baddeleyite-type NbON
functional: r²SCAN
average volume per atom: 10.7 A^3/atom
measured: volume 10.65 Å³/atom (diffraction)